Simulation summary

- Ni9ZnBi2 (P4/mmm): r2SCAN+SOC net magnetization 0.08 μB per atom
- AlB2-type VB2 (P6/mmm), -1.6% biaxial strain in the (0001) plane: LAK atomic volume 7.7 Å³ per atom [expt.: unstrained VB2 (P6/mmm): volume 7.82 Å³/atom (diffraction)]